crystal  symmetry  method  remark  result  lab value
Ta2VTe4  C2/m  HSE06  -  calculated band gap 0.00 eV  -
C5H4CdN10  P-1  r²SCAN+rVV10  -  elastic stiffness constant C24 -3.1 GPa; elastic stiffness constant C25 1.5 GPa; elastic stiffness constant C26 -2.9 GPa; elastic stiffness constant C34 -0.7 GPa; elastic stiffness constant C35 2.5 GPa; elastic stiffness constant C36 -1.3 GPa  -
Ba2CaIn3Sn4  P-4m2  r2SCAN  -  absolute value of eQV_zz/h at the calcium nucleus 1.29 MHz; frequency of the uppermost Ca NQR line 0.277 MHz  -
Sr2CaPd4Sn3  P-4m2  r2SCAN  -  DOS at the Fermi level 0.56 per eV per atom  -
LaIr2SnP  P4/nmm  r2SCAN  -  mean La Bader volume 20.7 Å^3; mean Ir Bader volume 21.8 Å^3; mean Sn Bader volume 18.8 Å^3; mean P Bader volume 15.1 Å^3  -
ZrTi2Pd9  P4/mmm  r2SCAN  -  rigidity modulus 89.6 GPa; modulus of elasticity 233 GPa; Poisson's coefficient ν 0.30; ρ_calc 10.4 g/cc; bulk modulus under hydrostatic loading 194 GPa; universal elastic anisotropy index 0.35  -
YbVO3  P-1  r²SCAN+U  -  V/N 10.9 Å^3/atom  YbVO3 (Pnma): volume = 10.99 Å³/atom (diffraction)
CrZn4  I4/m  r2SCAN  -  V/N 14.4 Å^3/atom  -
Pt3Sb  Cmmm  r2SCAN  -  mean Pt Bader volume 17.5 Å^3; mean Sb Bader volume 15.5 Å^3  -
SrPtAl  Pbcm  r2SCAN  metallic, and in good metals electrons carry most of the heat  B/G ratio 2.44; longitudinal speed of sound 3.75 km/s; speed of sound (transverse waves) 1.93 km/s; Debye velocity 2.16 km/s; T_Debye 227 K; minimal lattice thermal conductivity (k_min) 0.53 W/mK  -
K3PaSi2O8  P-3m1  r2SCAN  -  per-atom electron population of the occupied Si(3p) states 0.9; centroid of the occupied Si 3p PDOS (E_VBM = 0) -3.82 eV; per-atom electron population of the occupied O(2p) states 5.0; centroid of the occupied O 2p PDOS (E_VBM = 0) -2.49 eV  -
rock-salt NaF  -  r²SCAN shifted to the HSE06 gap  -  threshold energy for direct absorption of 10 per micrometer 8.99 eV; direct absorption coefficient at 589 nm 0.00 per μm; ideal PCE at 0.5 μm absorber thickness (direct transitions only) 0.0 %  -
Ag3AlF6  P21/c  r2SCAN  -  per-atom electron population of the occupied Ag(4d) states 10; centroid of the occupied Ag 4d PDOS (E_VBM = 0) -0.72 eV; per-atom electron population of the occupied Al(3p) states 0.5; centroid of the occupied Al 3p PDOS (E_VBM = 0) -5.15 eV; per-atom electron population of the occupied F(2p) states 5.7; centroid of the occupied F 2p PDOS (E_VBM = 0) -4.02 eV  -
TlAs4O6Br  P6/mmm  r²SCAN+rVV10  -  per-atom electron population of the occupied As(4p) states 1.7; centroid of the occupied As 4p PDOS (E_VBM = 0) -4.43 eV; per-atom electron population of the occupied O(2p) states 4.8; centroid of the occupied O 2p PDOS (E_VBM = 0) -3.92 eV; per-atom electron population of the occupied Br(4p) states 5.6; centroid of the occupied Br 4p PDOS (E_VBM = 0) -1.20 eV  -
LiScI4  C2/m  r²SCAN+rVV10  -  in-plane conduction-band effective mass 0.91 mₑ; electron DOS effective mass 4.9 mₑ; conduction-band effective DOS at 300 K 2.7e+20 per cm³; ΔE to next CB 0.75 eV; effective mass of a hole (m*h) 1.3 mₑ; effective mass of holes within the layers 1.0 mₑ  -
Sr5Ca4  I4/mmm  r2SCAN  -  magnetic moment per atom 0.16 μ_B/atom  -
Gd2H2I3Br  P3m1  r²SCAN+rVV10 shifted to the HSE06 gap  -  n(E ⊥ c) at 589 nm 2.27; index of refraction for c-polarized light (589 nm) 2.23  -
ThMgSn  I4/mmm  r2SCAN  -  DOS at the Fermi level 0.37 per eV per atom  -
Fe3Co  P2/m  r2SCAN  -  bare intraband plasma frequency ħω_p 6.33 eV; minimum principal-axis bare plasma energy ħω_p,min 6.17 eV; position of the lowest plasmon resonance 7.04 eV; localized surface plasmon resonance quality factor −ε1/ε2 at 633 nm 0.13; total solar absorptance of an opaque surface 37 %; visible transmittance T_vis at a film thickness of 10 nm 23 %  -
Sr2PdAu7  P-4m2  r2SCAN  -  intraband plasma frequency 3.99 eV; root mean square (RMS) electron velocity on the Fermi surface 7.78 ×10⁵ m/s; resistivity–mean free path product (ρλ) 26.5 ×10⁻¹⁶ Ω m²; ħω_p,min 3.93 eV; largest principal value of ωp 4.12 eV; resistivity–mean free path product along the best axis 24.4 ×10⁻¹⁶ Ω m²  -
ScCuBeP2  P3m1  r2SCAN  -  position of the reflectivity dip 430 nm; reflectance at the dip minimum 39 %  -
C5H12N2O3  P2/c  r²SCAN+rVV10  -  formation energy -0.42 eV/atom  -
Ti2VZn  P4/mmm  r2SCAN  -  intensity reflection coefficient at 450 nm 50 %; intensity reflection coefficient at 550 nm 48 %; intensity reflection coefficient at 633 nm 51 %; intensity reflection coefficient at 650 nm 52 %  -
Ba6Au5As  Immm  r2SCAN  -  average QTAIM charge of Ba 1.26 e; average QTAIM charge of Au -1.18 e; average QTAIM charge of As -1.67 e  -
Hf3SiO8  P-43m  GW (G0W0 from r²SCAN)  -  calculated smallest valence-to-conduction band separation at the same k-point 6.62 eV; quasiparticle renormalization factor Z at the VBM 0.79; renormalisation factor Z at the conduction-band minimum 0.83; calculated band gap with SOC 6.57 eV; calculated Eg^dir (with SOC) 6.61 eV  -
Y2IrSn6  Cmmm  r2SCAN  -  mean Y Bader volume 17.4 Å^3; mean Ir Bader volume 23.7 Å^3; mean Sn Bader volume 27.7 Å^3  -
Sc8C3N  R-3m  r2SCAN  -  DOS at the Fermi level 0.41 per eV per atom  -
C2H6CsF2Ga  C2/c  r²SCAN+rVV10  -  B/G ratio 2.12; longitudinal speed of sound 2.49 km/s; speed of sound (transverse waves) 1.34 km/s; Debye velocity 1.50 km/s; T_Debye 190 K; minimal lattice thermal conductivity (k_min) 0.52 W/mK  -
Ir2MoIn  P4/mmm  r2SCAN  -  position of the reflectivity dip 410 nm; reflectance at the dip minimum 49 %  -
C15H13NO7S  P-1  HSE06  -  calculated band gap 3.10 eV  -
Cu2CdIn2Se5  Cm  r²SCAN+rVV10  -  bulk modulus 62 GPa  -
C9H15N9OZn  Cc  r²SCAN+rVV10  -  average QTAIM charge of Zn 1.31 e; average QTAIM charge of C 0.48 e; average QTAIM charge of O -1.27 e; average QTAIM charge of N -0.57 e; average QTAIM charge of H 0.05 e  -